Simulation summary

rhodium (space group Fm-3m) by GGA-PBEsol → electronic density of states near the Fermi level (within about 0.2 eV) 1.392 states/eV per atom, mean Fermi velocity ⟨v_F⟩ 5.823 10⁵ m/s
NaPSeTe (space group P3m1) by GGA-PBEsol → volume 31.0 Å³/atom
Mg2O8SiSn2 (space group C2/m) by rigid-ion Morse (force field) → lowest q = 0 optical phonon frequency ν_opt (minus sign if imaginary) -269.1 cm^-1
L12 TaIr3 (space group Pm-3m) by GGA-PBEsol → K_0 359 GPa
AlFeNi2 (space group P4/mmm) by r²SCAN → net magnetization 0.97 μB per atom
simple cubic bismuth by r²SCAN+rVV10 → K_0 54 GPa; vs experiment: Bi (R-3m): bulk modulus = 30 GPa
ZrTiSiGe (space group Pmmm), +1% uniaxial strain along [001] by r²SCAN → lattice parameter along the a axis 3.777 Å, b-axis length 3.802 Å, lattice parameter c 4.794 Å, density ρ 5.784 g/cm³, avg. NN distance r_NN 2.679 Å, minimum distance from Ti to its nearest neighbors 2.679 Å
Sn4S5SeTe2 (space group Cm) by GGA-PBEsol (remark: doubtful: the average over energy may be far from the value at the Fermi level itself, and can even change the other way) → electronic density of states near the Fermi level (within about 0.4 eV) 0.185 states/eV per atom
hexagonal gallium nitride by DFT-LDA → Voigt–Reuss–Hill shear modulus 113.2 GPa, Young's modulus (Voigt–Reuss–Hill average) 286.6 GPa, elastic stiffness coefficient c11 367.4 GPa, elastic stiffness coefficient c12 139.3 GPa, elastic stiffness coefficient c13 101.7 GPa; vs experiment: shear modulus = 118 GPa, Young's modulus = 308 GPa (single crystal), C11 = 390 GPa (single crystal, 300 K), C12 = 145 GPa (wurtzite, single crystal, bulk), C13 = 106 GPa (wurtzite)
CoCu2Pd3Sn6 (space group P-3m1) by MACE-MPA-0 (machine-learned potential) (remark: without LO-TO splitting) → ω_max(Γ) 211 cm^-1
Hg6LuY (space group R-3m) by WC → electronic density of states near the Fermi level (within about 0.2 eV) 0.383 states/eV per atom
Cd2Co3Cu3N2 (space group P-4m2), biaxially strained by +0.8% in the (001) plane by r²SCAN → electronic density of states near the Fermi level (within about 0.2 eV) 0.375 states/eV per atom, spin polarization P close to the Fermi level -50.18 %, largest atomic spin magnetic moment 1.225 μ_B